At the DFT (PBEsol) level, a (100)-oriented surface of CoNiCu (space group Imm2) (6.1-Å-thick slab) shows a work function of 4.56 eV. At the r2SCAN+SOC level, HfZrTiN₃ (space group Imm2) shows a calculated band gap of 0.00 eV. At the DFT-LDA level, an atomically thin sheet of W₂S₃Se (space group Cm) (2-layer) (remark: doubtful) shows an ionization potential of 5.33 eV. According to TPSS, N_O (next to 1 Sb and 1 Ta) in K₂TaSbO₆ (space group P4/mmm) (16.7% N substitution) has a net spin moment of the cell of 1 μB and a largest spin moment on one atom of 0.508 μB. According to MACE-MPA-0+D3(BJ) (machine-learned potential), Zn_Al in delafossite CuAlO₂ (space group R3̄m) (+0.8% biaxial strain in the (0001) plane, 1/7 doping) has a substitution energy of 4.69 eV. According to DFT (PBEsol), Ir_Rh⁰ in IrRh₄Al₅ (space group P4/m) (30 atoms per supercell) (remark: doubtful) has a density of states within about 0.4 eV of the Fermi level of 0.275 states/eV per atom. At the DFT (PBE) level, RbK₂AuO (space group P4/mmm) shows a volume of 32.3 Å³/atom. At the DFT (PBE) level, the (100) surface of SiSn (space group Pmm2) (14.9 Å film, hydrogen-capped) shows an ionization potential of 4.47 eV. At the PET-MAD-S 1.6 (machine-learned potential) level, Zr₅GaSn₃ (space group P6₃/mcm) shows a formation energy of -0.74 eV/atom. At the HSE06@PBE level, InS (space group P6₃/mmc) shows a calculated band gap of 1.60 eV. When InS (orthorhombic, Pnnm) is measured, the band gap is 2.11 eV (single crystal, 10 K, optical absorption). According to PET-OMat-S (machine-learned potential), a (112̄0)-oriented surface of Cr₂NCl (space group P3m1) (4.7-Å-thick slab) has a surface energy of 0.61 J/m2. According to DFT (PBEsol), a (112̄0)-oriented surface of Cd₅S₃Se₂ (space group R3m) (4.2-Å-thick slab) has a mean distance to the nearest neighbour of 2.475 Å, a distance between the film's outermost nuclei of 2.739 Å and a shortest distance between two atoms of 2.447 Å. At the r2SCAN meta-GGA level, the (110) surface of GeSiO4 (space group C2221) (10.0 Å film) shows an electron affinity of 3.99 eV. According to r2SCAN meta-GGA, a (100)-oriented surface of δ′-Ti₂N (6.2-Å-thick slab) has a work function of 3.17 eV. According to DFT (PBEsol), an atomically thin sheet of W₂Mo₂TeSe₇ has an energy of mixing from WMoTe4 and WMoSe4 as such sheets of -6.845 meV/atom. According to HSE06@PBE, a (010)-oriented surface of GeC₅Si₂ (space group Cm) (6.0-Å-thick slab) has a calculated band gap of 1.15 eV. At the DFT (PBE) level, v_Ge⁰ (site 2 of 5) in Ge₅Si₇ (space group Cm) (36 atoms per supercell) shows a calculated gap between filled and empty levels of 0.000 eV. At the r2SCAN meta-GGA level, a (112̄0)-oriented surface of Ca₂N (space group R3̄m) (3.6-Å-thick slab) shows a density of states within about 0.2 eV of the Fermi level of 0.347 states/eV per atom. At the DFT (PBE) level, a (111) thin film of ScIr₃ (≈9 Å thick, Sc → La substitution at the outermost Sc sites) shows a work function of 2.70 eV. According to DFT (PBE), a neutral H interstitial in PbGe (space group F-43m) (32-atom cell) (remark: doubtful: the k-mesh, or the interpolation on it, may be too coarse) has a density of states within about 0.4 eV of the Fermi level of 0.171 states/eV per atom. According to DFT (PBE), Fᵢ⁰ in rock-salt SnTe (32 atoms per supercell) has a calculated gap between filled and empty levels of 0.000 eV. According to DFT (PBE), In_Zn in Ti₂PdZn (space group P4mm) (1-in-8 replacement) has a lattice constant a of 3.201 Å, a lattice constant c of 6.229 Å, a mean distance from the doped site to its 14 nearest neighbours of 2.961 Å and a change in volume per atom of 1.546 %. According to DFT-LDA, RuPtNi₄Si₆ (space group I4̄2m) has a volume of 13.1 Å³/atom. According to DFT (PBEsol), alpha-V₂O₅ has a calculated band gap of 1.77 eV. As measured, it has a band gap of 2.2 eV.